Computed values

formula & space group & case & measured & functional & remark & result \\
\hline
LiGaO2 & No. 33 & - & band gap = 5.6 eV (powder, optical band gap), density = 4.17 g/cm³ (orthorhombic, single crystal) & HSE06 & - & theoretical lowest direct bandgap 5.09 eV; crystallographic density Dx 4.18 g/cc; E_hull (compound itself excluded from the hull) -100 meV per atom \\
KTl15Bi4 & No. 123 & - & - & r2SCAN+rVV10, for the best-conducting or the mean polarisation & - & lowest plasmon energy for the electric field along the most conductive direction or averaged over directions 10.50 eV \\
LiGaGe2Si5As2 & P31m & - & - & r2SCAN+rVV10 & - & V/N 21.2 Å^3/atom \\
FrNb3O8 & No. 167 & temperature: 300 & - & r2SCAN & - & largest eigenvalue of κ_lat (r2SCAN, phonon BTE, T = 300 K) 1.96 W/m·K; lattice contribution to the thermal conductivity at 300 K (directional average, single isotope per element, r2SCAN + BTE) 1.39 W/m·K; four-phonon (4ph) share of scattering among the phonons responsible for heat transport at 300 K from the Peierls–Boltzmann equation in r2SCAN 6.3 %; mean free path above which phonons carry half of the heat at 300 K (Boltzmann transport, r²SCAN) 43.2 nm; a-axis lattice thermal conductivity at 300 K (r2SCAN, phonon BTE) 1.10 W/m·K; b-axis lattice thermal conductivity at 300 K from the Boltzmann transport equation with r2SCAN 1.10 W/m·K \\
Cs2Tl8Al10HfGe9O40 & P1 & - & - & HSE06 & - & εs 12.8 \\
NaCa2GdFe4Ti8O24 & Pmm2 & - & - & r2SCAN+U & - & E_hull (compound itself excluded from the hull) 13 meV per atom \\
SbCl2F & No. 62 & - & - & HSE06+D3 & with a line 90% as strong at 75 cm⁻¹ & strongest IR-active phonon frequency from the HSE06 hybrid functional 269 cm⁻¹ \\
Pd3TeO6 & No. 12 & temperature: 900, bands: hse06, carriers: electrons, doping: 19 & - & AMSET without the carriers' screening of phonons (r2SCAN's bands fitted to HSE06's, with spin-orbit coupling) & - & electron mobility at 900 K (AMSET) 7 cm²/(V s); AMSET electron mobility along the second-best axis at 900 K 6 cm²/(V s); polar optical phonon (POP) fraction of intrinsic electron scattering at 900 K 78 %; intrinsic electron–polar-phonon scattering rate at 900 K 178.7 per ps; electron mobility at n = 10¹⁹ cm⁻³ and 900 K (AMSET) 7 cm²/(V s); electrical conductivity at an electron concentration of 10¹⁹ cm⁻³ and 900 K (AMSET) 11 S/cm \\
MnTcN & No. 186 & - & - & r2SCAN & - & formation enthalpy -0.29 eV atom⁻¹ \\
InAlTe2 & No. 160 & - & - & HSE06 & - & theoretical lowest direct bandgap 1.70 eV \\
HfZrAu4 & P4/mmm & - & - & r2SCAN & - & formation enthalpy -0.62 eV atom⁻¹ \\
CdAlSiAs3 & No. 122 & - & - & HSEsol & - & theoretical lowest direct bandgap 1.80 eV; crystallographic density Dx 4.72 g/cc \\
Cs11BaYZr5As12 & No. 1 & - & - & r2SCAN & - & formation enthalpy -0.94 eV atom⁻¹ \\
Zn2TeSe & No. 115 & - & ZnSe0.5Te0.5 (alloy, F-43m): band gap = 2.3 eV, band gap = 2.12 eV & HSE06 & - & theoretical lowest direct bandgap 1.99 eV; theoretical energy gap including spin-orbit interaction 1.73 eV \\
CoPtSi & No. 62 & - & - & a learned potential, on a structure that the potential relaxed and DFT didn't & - & volume of the MLFF-optimized structure without DFT optimization 12.31 Å^3/atom; E_f (MLIP energy and geometry, not DFT-relaxed) -0.509 eV atom⁻¹; MLP-predicted formation energy with respect to competing phases for a structure relaxed by the MLP only, without DFT 28 meV per atom \\
ScZrNi & Fmmm & - & - & r2SCAN & - & V/N 18.4 Å^3/atom \\
RuPtAl2 & No. 123 & - & - & r2SCAN & with spin-orbit coupling & E_hull (compound itself excluded from the hull) 32 meV per atom \\
BeB2S4 & No. 84 & - & - & r2SCAN & - & net magnetization 0.00 μB/atom \\
InVO4-III & - & - & - & the Bethe-Salpeter equation for an X-ray absorption spectrum (on r2SCAN's bands) & - & BSE absorption cross-section at the first O K-edge peak 2.61 Mb \\
FeSbAs & No. 31 & - & - & r2SCAN & - & net magnetization 0.00 μB/atom \\
CaLu3CO3 & No. 221 & - & - & r2SCAN & - & formation enthalpy -2.59 eV atom⁻¹ \\
Pd5Zn2In2 & No. 164 & (11-20) surface plane & - & r2SCAN & - & surface energy σ 1.12 J/m^2 \\
NOF3 & No. 62 & (100) surface plane & - & r2SCAN+rVV10 & - & surface energy σ 0.08 J/m^2 \\
HgSiSb2 & No. 122 & - & - & HSE06 & - & theoretical electronic band gap 0.00 eV \\
rutile-type VF2 & - & - & volume = 12.44 Å³/atom (diffraction) & r2SCAN & - & V/N 12.4 Å^3/atom \\
Sc4TiC4 & No. 12 & - & - & r2SCAN & - & formation enthalpy -0.60 eV atom⁻¹ \\
Gd2O2Te & I4/mmm & - & - & HSE06 & - & theoretical lowest direct bandgap 2.33 eV \\
Na2PdV2O7 & No. 15 & - & - & r2SCAN+rVV10 & - & crystallographic density Dx 4.00 g/cc; E_hull (compound itself excluded from the hull) 35 meV per atom; cohesive energy 5.20 eV atom⁻¹ \\
Ti4B2C2O & No. 194 & - & - & r2SCAN & - & intrinsic resistivity at 300 K 32.4 uOhm cm \\
La3Y9Sc7Al12SbO48 & No. 146 & - & - & r2SCAN & - & net magnetization 0.00 μB/atom \\
Ti5Cu4B8 & No. 71 & - & - & r2SCAN & - & rigidity modulus 161.1 GPa; elastic modulus 386 GPa \\
BeSi3B21As3 & No. 1 & - & - & r2SCAN+rVV10 & - & theoretical electronic band gap 0.00 eV \\